1. Cl2CsI (space group R-3m, rhombohedral): PBEsol average electronic part of the relative permittivity 3.539, zero-frequency electronic refractive index (directional average) 1.881, linear birefringence (e-ray index minus o-ray index) 0.472 [experimental value: refractive index = 1.611 (at 589 nm, in the basal plane, grain immersion in white light)]
2. As3PRh4Zr4 (space group P-43m, cubic): r²SCAN average electronic part of the relative permittivity 15.22, zero-frequency electronic refractive index (directional average) 3.902, linear birefringence (e-ray index minus o-ray index) 0.000
3. Br2ClY (space group C2/m, monoclinic): r²SCAN average electronic part of the relative permittivity 2.940, zero-frequency electronic refractive index (directional average) 1.715
4. I2LiRb (space group Cmcm, orthorhombic): PBEsol average electronic part of the relative permittivity 3.179, zero-frequency electronic refractive index (directional average) 1.783